| Formula | Symmetry | Case | Method | Remark | Result | experimental value |
|---|---|---|---|---|---|---|
| trigonal Al3NP2 | P3m1 | - | PBEsol | - | a-axis length 3.604 angstrom; c lattice constant 8.978 angstrom | - |
| rhombohedral NaSnS2 | R-3m | - | PBEsol | - | a-axis length 3.849 angstrom; c lattice constant 20.26 angstrom; calculated density 3.945 g cm⁻³; average distance from each atom to its closest neighbor 2.752 angstrom; min. internuclear distance 2.710 angstrom | a = 3.69 Å |
| willemite-II Si3N4 | - | B-for-Si substitution, 1 in 12 | r2SCAN | - | a-axis length 6.389 angstrom; ⟨d⟩ from the doped site to its 4 NNs 1.611 angstrom; per-atom volume change ΔV/V_0 -2.440 % | - |
| WMo3S8 | Pmm2 | Cr substituting for Mo (site 3 of 3), 1 in 6 | PBE+D3(BJ) | doubtful | a-axis length 3.137 angstrom; lattice parameter b 12.07 angstrom; c lattice constant 5.431 angstrom; ⟨d⟩ from the doped site to its 6 NNs 2.324 angstrom; per-atom volume change ΔV/V_0 -1.104 % | - |
| tetragonal La2H5 | I41/amd | F-for-H substitution (14-fold site), 5% F | PBEsol | - | a-axis length 5.512 angstrom; c lattice constant 11.26 angstrom; ⟨d⟩ from the doped site to its 14 NNs 2.621 angstrom; per-atom volume change ΔV/V_0 0.234 % | - |
| CuPt-ordered InGaAs2 | - | Cd-for-In substitution, 1 in 7 | PBE | - | a-axis length 4.204 angstrom; c lattice constant 20.86 angstrom; ⟨d⟩ from the doped site to its 4 NNs 2.622 angstrom; per-atom volume change ΔV/V_0 -0.331 % | - |
| wurtzite SiGe | P63mc | C-for-Ge substitution, 1 in 24 | r2SCAN | - | a-axis length 3.865 angstrom; c lattice constant 6.393 angstrom; ⟨d⟩ from the doped site to its 4 NNs 2.008 angstrom; per-atom volume change ΔV/V_0 -2.823 % | - |
| rhombohedral GeSi7 | R3m | Ga-for-Si substitution (site 1 of 7), 1 in 28 | PBEsol | - | a-axis length 3.860 angstrom; c lattice constant 38.01 angstrom; ⟨d⟩ from the doped site to its 4 NNs 2.402 angstrom; per-atom volume change ΔV/V_0 0.384 % | - |
| Hf5C3N2 | R-3m | - | r2SCAN | - | a-axis length 3.254 angstrom; c lattice constant 39.80 angstrom | - |
| rhombohedral ScIn3O6 | R3 | - | PBEsol | - | a-axis length 5.462 angstrom; c lattice constant 14.49 angstrom | - |
| Si5Ge4Sn | Imm2 | C substituting for Ge (next to 4 Ge), 1 in 20 | r2SCAN | - | a-axis length 3.949 angstrom; lattice parameter b 3.953 angstrom; c lattice constant 28.10 angstrom; ⟨d⟩ from the doped site to its 4 NNs 2.080 angstrom; per-atom volume change ΔV/V_0 -2.334 % | - |
| SiC2 | P-3m1 | - | PBEsol | - | a-axis length 2.913 angstrom; c lattice constant 7.422 angstrom; calculated density 3.173 g cm⁻³; average distance from each atom to its closest neighbor 1.632 angstrom; min. internuclear distance 1.533 angstrom | - |
| cubic Li4Zn4AsP3 | P-43m | - | LDA | - | a-axis length 5.656 angstrom | - |
| YCoGa5 | P4/mmm | Fe substituting for Co, 1 in 4 | PBE | - | a-axis length 4.227 angstrom; c lattice constant 6.852 angstrom; ⟨d⟩ from the doped site to its 8 NNs 2.467 angstrom; per-atom volume change ΔV/V_0 0.199 % | - |
| Si2N2O | Cmc21 | Cl substituting for O, 1 in 6 | PBE | - | a-axis length 9.306 angstrom; lattice parameter b 5.549 angstrom; c lattice constant 4.892 angstrom; ⟨d⟩ from the doped site to its 2 NNs 2.222 angstrom; per-atom volume change ΔV/V_0 3.728 % | - |
| rhombohedral InGaSeTe | R3m | - | r²SCAN+D3(BJ) | - | a-axis length 4.047 angstrom; c lattice constant 25.36 angstrom; calculated density 5.417 g cm⁻³; average distance from each atom to its closest neighbor 2.632 angstrom; average spacing between adjacent layers 8.454 angstrom | - |
| chalcopyrite InGaP2 | I-42d | Al substituting for Ga, 1 in 8 | PBEsol | - | a-axis length 5.672 angstrom; c lattice constant 11.23 angstrom; ⟨d⟩ from the doped site to its 4 NNs 2.368 angstrom; per-atom volume change ΔV/V_0 0.153 % | - |
| hexagonal SrIn2P2 | P63/mmc | La-for-Sr substitution, 1 in 6 | PBE | - | a-axis length 4.152 angstrom; c lattice constant 18.03 angstrom; ⟨d⟩ from the doped site to its 6 NNs 3.029 angstrom; per-atom volume change ΔV/V_0 0.457 % | - |
| Zr3CN2 | Immm | - | PBE | - | a-axis length 3.282 angstrom; lattice parameter b 4.630 angstrom; c lattice constant 9.860 angstrom; calculated density 6.953 g cm⁻³; average distance from each atom to its closest neighbor 2.310 angstrom; min. internuclear distance 2.305 angstrom | - |
| hexagonal CaMg2 | P63/mmc | - | r2SCAN | doubtful: the k-mesh, or the interpolation on it, may be too coarse | a-axis length 6.274 angstrom; c lattice constant 9.951 angstrom | a = 6.23, c = 10.12 Å (hexagonal, phase in as-cast multiphase Mg-Ca-Mn-Zr-Y alloy, XRD) |
| monoclinic Ba3Cd2As4 | C2/m | - | PBE | - | a-axis length 17.25 angstrom; lattice parameter b 4.648 angstrom; c lattice constant 7.406 angstrom; calculated density 5.652 g cm⁻³; average distance from each atom to its closest neighbor 2.924 angstrom; lattice parameter β (conventional cell) 112.1 ° | a = 17.089, b = 4.608, c = 7.304 Å (single crystal, 296 K, single-crystal X-ray diffraction, on the paper's own axes) |
| Mg2Ge3O8 | - | film, in (100) orientation,, about 10 Å thick (on the ordered crystal's own axes) | PBEsol | - | a-axis length 4.896 angstrom; lattice parameter b 5.714 angstrom; average distance from each atom to its closest neighbor 1.899 angstrom; z_max − z_min of the atomic positions 7.825 angstrom | - |
| trigonal Ti3AlN4 | P3m1 | - | PBEsol | - | a-axis length 3.200 angstrom; c lattice constant 10.41 angstrom | - |
| tetragonal ScInAl2N4 | I-4 | under -1% of biaxial strain in the (001) plane | PBEsol | - | a-axis length 4.640 angstrom; c lattice constant 9.199 angstrom | - |
| hexagonal RuPt | P-6m2 | - | r2SCAN | - | a-axis length 2.754 angstrom; c lattice constant 4.406 angstrom | - |
| monoclinic Hf3SSe3Te2 | Cm | - | r²SCAN+D3(BJ) | - | a-axis length 14.47 angstrom; lattice parameter b 3.800 angstrom; c lattice constant 9.128 angstrom; calculated density 7.329 g cm⁻³; average distance from each atom to its closest neighbor 2.664 angstrom; lattice parameter β (conventional cell) 106.9 ° | - |
| LaSO | Cmce | - | r2SCAN | - | a-axis length 13.25 angstrom; lattice parameter b 5.944 angstrom; c lattice constant 5.939 angstrom; calculated density 5.308 g cm⁻³; average distance from each atom to its closest neighbor 2.289 angstrom; min. internuclear distance 2.093 angstrom | a = 13.215, b = 5.943, c = 5.938 Å (diffraction, on the paper's own axes) |
| rhombohedral perovskite BiAlO3 | - | Si-for-Al substitution, 1 in 8 | PBEsol | - | a-axis length 5.345 angstrom; c lattice constant 13.20 angstrom; ⟨d⟩ from the doped site to its 6 NNs 1.820 angstrom; per-atom volume change ΔV/V_0 -1.012 % | - |
| orthorhombic Ta3Nb3Sn2 | Pmm2 | - | PBEsol | - | a-axis length 5.199 angstrom; lattice parameter b 5.321 angstrom; c lattice constant 5.254 angstrom; calculated density 12.10 g cm⁻³; average distance from each atom to its closest neighbor 2.665 angstrom; average bond length from Nb to its 14 closest atoms 3.062 angstrom | - |
| trigonal In3GaSe3S | P3m1 | I-for-Se substitution (site 1 of 3), 1 in 12 | PBE+D3(BJ) | - | a-axis length 3.944 angstrom; c lattice constant 16.60 angstrom; ⟨d⟩ from the doped site to its 3 NNs 2.961 angstrom; per-atom volume change ΔV/V_0 1.437 % | - |
| ε-InSe | - | Si-for-In substitution (site 2 of 2), 1 in 16 | PBE+D3(BJ) | - | a-axis length 4.037 angstrom; c lattice constant 16.46 angstrom; ⟨d⟩ from the doped site to its 4 NNs 2.438 angstrom; per-atom volume change ΔV/V_0 -0.978 % | - |
| tetragonal ScInN2 | P4/mmm | C-for-N substitution (next to 2 In and 4 Sc), 1 in 16 | PBEsol | - | a-axis length 3.228 angstrom; c lattice constant 4.579 angstrom; ⟨d⟩ from the doped site to its 6 NNs 2.283 angstrom; per-atom volume change ΔV/V_0 0.506 % | - |